r2SCAN+rVV10 run on Sr3GaAs3 [Cmce] finished: cell volume per atom = 28.4 Å³/atom [measured: Sr3GaAs3 (Pnma): volume = 28.54 Å³/atom (200 K, diffraction)]